Computed values

crystal & space group & case & functional & remark & highest zone-center phonon [cm⁻¹] & experimental value \\
\hline
cuprite (dicopper oxide) & - & [111] axis strained by +3%, remaining dimensions unchanged & rigid-ion Morse (force field) & without LO-TO splitting & 645 & unstrained Cu2O (cuprite, Pn-3m): highest zone-centre phonon 605 cm⁻¹ (single crystal, infrared reflectance with Kramers-Kronig transformation) \\
MgZnSe2 & P3m1 & +1.6% biaxial strain in the (0001) plane & vdW-DF-cx & without LO-TO splitting & 291 & - \\